compound & space group & system & method & remark & result & measured \\
\hline
BaNiS2 & P4/nmm, tetragonal & +2% [001] uniaxial strain & r2SCAN & - & theoretical E_gap 0.00 eV & - \\
Li5NCl2 & R-3m, rhombohedral & at 12 GPa & PBEsol & - & a 3.400 Å; length of lattice vector c 26.09 Å; crystal density 2.281 g/cm³; average nearest-neighbor distance ⟨dNN⟩ 2.050 Å; shortest Li nearest-neighbour distance 1.818 Å; longest Li–neighbour distance in the first coordination sphere 2.376 Å & - \\
WTi2Se6 & C2/m, monoclinic & - & rVV10 & - & E_form -0.78 eV atom⁻¹ & - \\
FeNiB2 & Amm2, orthorhombic & +2.4% [010] uniaxial strain & PBE & - & magnetic moment 0.29 μB/atom & - \\
YGe2NbO8 & I-4, tetragonal & - & MACE-MPA-0 (machine-learned potential) & - & bulk modulus B 184 GPa & - \\
Ga2AlP3 & Cc, monoclinic & +2.25% [001] uniaxial strain & PBEsol & - & longest P–neighbour distance in the first coordination sphere 2.384 Å; average transverse strain -0.526 % & - \\
calcite-type GaBO3 & R-3c, rhombohedral & biaxially strained by +2.4% in the (0001) plane & PET-MAD-S 1.6 (machine-learned potential) & - & atomic volume 8.9 Å^3/atom & unstrained GaBO3 (R-3c): volume 8.53 Å³/atom (100 K, diffraction) \\
ZrWC2 & P-6m2, hexagonal & biaxially strained by +2.4% in the (0001) plane, cell otherwise fixed & r2SCAN & - & theoretical E_gap 0.00 eV & - \\
AlSc2N3 & I4/mmm & - & PET-MAD-S 1.6 (machine-learned potential) & - & polycrystalline shear modulus in the Voigt-Reuss-Hill approximation 175.3 GPa; Young's modulus (Voigt–Reuss–Hill average) 407.5 GPa; elastic stiffness c11 444.5 GPa; elastic stiffness c12 42.40 GPa; elastic stiffness c13 109.9 GPa; elastic stiffness c33 398.4 GPa & - \\
SrMg2Sb2 & P-3m1, trigonal & - & PBEsol+D3(BJ) & - & theoretical lowest direct band-gap energy E_dir 1.503 eV & - \\
GeSi5C6 & P3m1 & at 4 GPa & PBE & - & volume change -1.856 % & - \\
SiSBr2 & C2/m, monoclinic & - & PBE & - & electronic DOS in a window of about ±0.2 eV centered on the Fermi energy 0.312 states/eV per atom & - \\
InGaPAs & Pmm2, orthorhombic & biaxially strained by +0.75% in the (001) plane & PBE & - & E_strain 0.704 meV per atom; avg. in-plane stress (+ = tension) 0.674 GPa & - \\
Si2CGe & P-4m2, tetragonal & - & PBEsol & - & E_form 0.28 eV atom⁻¹ & - \\
In5ScN6 & P31m, trigonal & keeping the In5AlN6 lattice & PET-OMat-S (machine-learned potential) & - & polycrystalline shear modulus in the Voigt-Reuss-Hill approximation 51.31 GPa; Young's modulus (Voigt–Reuss–Hill average) 138.4 GPa; elastic stiffness c11 224.8 GPa; elastic stiffness c12 123.4 GPa; elastic stiffness c13 112.9 GPa; elastic stiffness c33 224.3 GPa & - \\
SrMn2As2O8 & R-3, rhombohedral & - & PBE+U & - & atomic volume 13.4 Å^3/atom & - \\
In2CH2 & I-4m2 & on the lattice of Y2CH2 & PBE0 & - & theoretical E_gap 2.10 eV & - \\
ordered Sn0.5Ge0.25Si0.25 & Pmm2, orthorhombic & biaxially strained by +1.5% in the (001) plane & PBEsol & - & longest Sn–neighbour distance in the first coordination sphere 2.773 Å; strain perpendicular to the (001) plane -1.385 % & - \\
HfMoTi2O8 & P422, tetragonal & - & PBE & - & atomic volume 10.3 Å^3/atom & - \\
NaNbO3 & Pm & - & GW (G₀W₀@PBE) & - & theoretical E_gap 3.34 eV & NaNbO3 (Pbcm): band gap 3.4 eV (photoconductivity) \\
ordered In0.5Sc0.5N & P3m1, trigonal & - & r2SCAN & without LO-TO splitting & highest Γ-point phonon frequency 631 1/cm & - \\
Sr2ZrSnO6 & Fm-3m, cubic & - & PBE & - & theoretical lowest direct band-gap energy E_dir 3.944 eV & - \\
InNbCS & R3m, rhombohedral & - & PBEsol & doubtful & hole conductivity effective mass (directional harmonic mean) 0.274 m_0 & - \\
rock salt GeSe & Fm-3m, cubic & - & rSCAN & - & E_form -0.14 eV atom⁻¹ & GeSe (Pnma): formation enthalpy -50.3 kJ/mol (298.15 K, fluorine combustion calorimetry) \\